r²SCAN predicts that Ta2InC (P63/mmc) has a density of states N(E) averaged over approximately E<sub>F</sub> ± 0.2 eV of 0.390 states/eV per atom.
SG4 gives InGa<sub>2</sub>P<sub>3</sub> (P3m1, #156) (+1.6% (0001) biaxial strain) an average volume per atom of 22.2 Å^3/atom.
r²SCAN predicts that Al<sub>3</sub>B<sub>2</sub>P<sub>5</sub> (Imm2, #44) has an average volume per atom of 16.7 Å^3/atom.
r²SCAN gives AgCu<sub>2</sub>I<sub>4</sub> (P-42m, #111) (+1.2% (001) biaxial strain) an average volume per atom of 32.8 Å^3/atom.
SevenNet-0 (machine-learned potential) gives TiNbGe (Pmm2, #25) (remark: without LO-TO splitting) an ω<sub>max</sub>(Γ) of 278 cm^-1.
r²SCAN predicts that CoGe (Pnma) (-2% biaxial strain in the (010) plane) has a density of states N(E) averaged over approximately E<sub>F</sub> ± 0.2 eV of 0.769 states/eV per atom, an energy relative to the unstrained structure of 5.461 meV per atom and an avg. in-plane stress (+ = tension) of -2.681 GPa.
r²SCAN predicts that Y<sub>4</sub>RuZn<sub>3</sub> (P4/mmm, #123) has a density of 6.202 g cm⁻³, a mean distance to the closest neighbouring atom of 3.026 Å, a lattice constant a of 3.513 Å, a length of lattice vector c of 14.17 Å and an average of the 8 shortest interatomic distances from the Zn site of 3.079 Å.
DFT-LDA gives GaSb<sub>4</sub>P<sub>2</sub>As<sub>3</sub> (I-4m2, #119) (remark: without LO-TO splitting) an ω<sub>max</sub>(Γ) of 341 cm^-1.
GGA-PBEsol gives MgCd<sub>3</sub>SeTe<sub>3</sub> (R3m, #160) (+2.4% [11-20]/[0001] shear strain) a lowest optical-branch frequency at the BZ center (negative for an imaginary mode) of 23.12 cm^-1.
PET-OMat-S (machine-learned potential) predicts that RhAl<sub>3</sub> (Pmmn, #59) has a Hill shear modulus of 36.72 GPa, a Young's modulus (Voigt–Reuss–Hill average) of 99.63 GPa, a relative energy E<sub>rel</sub> (reference: P63/mmc structure) of 89.66 meV per atom, a Poisson's ratio (Hill) of 0.356, a longitudinal acoustic velocity (polycrystalline average) of 5.638 km s⁻¹ and a polycrystalline transverse sound velocity of 2.663 km s⁻¹.
PBEsol+D3 predicts that Li<sub>3</sub>H<sub>3</sub>I<sub>2</sub>ClBr<sub>3</sub> (Cm, #8) has a calculated E<sub>g</sub> of 3.70 eV.
PET-OMAD-S (machine-learned potential) predicts that half-Heusler YPtSb (ε_[111] = -0.75%, uniaxial) has an average volume per atom of 23.2 Å^3/atom. When unstrained YPtSb (F-43m) is measured, the volume is 23.05 Å³/atom (diffraction).
r²SCAN gives Ba<sub>6</sub>ZrSe<sub>2</sub>S<sub>6</sub> (Fm-3m, #225) a direction-averaged optical dielectric constant of 4.485, a zero-frequency electronic refractive index (directional average) of 2.118 and a n<sub>e</sub> − n<sub>o</sub> of 0.000.
rVV10 gives TaSnSSe<sub>3</sub> (P3m1, #156) an average volume per atom of 23.7 Å^3/atom.
DFT-LDA predicts that InPd (Pm-3m, #221) (remark: doubtful) has a density of states N(E) averaged over approximately E<sub>F</sub> ± 0.4 eV of 0.361 states/eV per atom.
HSE predicts that ScRu<sub>3</sub>B<sub>2</sub> (P6/mmm, #191) has an elastic constant C<sub>33</sub> of 474.4 GPa, an elastic constant C<sub>44</sub> of 131.5 GPa, a Poisson's ratio (Hill) of 0.322, a longitudinal acoustic velocity (polycrystalline average) of 6.916 km s⁻¹, a polycrystalline transverse sound velocity of 3.541 km s⁻¹ and a Debye temperature from elastic constants of 510.5 K.
HSE gives Ba<sub>2</sub>BeN<sub>2</sub> (I4/mmm, #139) (ε_[100] = +1.5%, uniaxial) a calculated E<sub>g</sub> of 1.57 eV.
PET-OMat-S (machine-learned potential) predicts that anticotunnite Li<sub>2</sub>O (ε_[010] = +1%, uniaxial) has an average volume per atom of 7.9 Å^3/atom. Measurements on unstrained Li2O (Fm-3m) find a volume of 8.18 Å³/atom (diffraction).
HISS gives Pb<sub>3</sub>ZnSe<sub>2</sub>Te<sub>2</sub> (Amm2, #38) a calculated lowest direct band-gap energy E<sub>dir</sub> of 1.132 eV and a directionally averaged hole effective mass (harmonic mean) of 0.573 m0.
GGA-PBEsol predicts that Cd<sub>2</sub>SeTe (R3m, #160) has an average volume per atom of 31.2 Å^3/atom.
GGA-PBEsol predicts that Nb<sub>2</sub>MoRu (P4/mmm, #123) has an elastic constant C<sub>13</sub> of 159.4 GPa, an elastic constant C<sub>33</sub> of 427.9 GPa, an elastic constant C<sub>44</sub> of 85.06 GPa, a Poisson's ratio (Hill) of 0.316, a longitudinal acoustic velocity (polycrystalline average) of 6.210 km s⁻¹ and a polycrystalline transverse sound velocity of 3.221 km s⁻¹.
r2SCAN+rVV10 predicts that Au<sub>2</sub>Tl<sub>2</sub>I<sub>3</sub>Br<sub>5</sub> (P1, #1) (-1.5% (001) biaxial strain) has a d<sub>max</sub> from Tl to its first coordination shell of 4.309 Å and a strain along the (001) plane normal of 1.049 %.
GGA-PBEsol predicts that LiIrS<sub>2</sub> (R-3m, #166) has an average volume per atom of 15.7 Å^3/atom.
r²SCAN predicts that wurtzite BP (P63mc) (-2% biaxial strain in the (0001) plane) has a lattice constant a of 3.124 Å, a length of lattice vector c of 5.300 Å, a density of 3.098 g cm⁻³, a mean distance to the closest neighbouring atom of 1.927 Å, a d<sub>min</sub>(B–first shell) of 1.927 Å and a d<sub>max</sub> from B to its first coordination shell of 1.973 Å. In experiments on unstrained BP (sphalerite, F-43m), the density is 2.97 g/cm³ (theoretical (X-ray) density).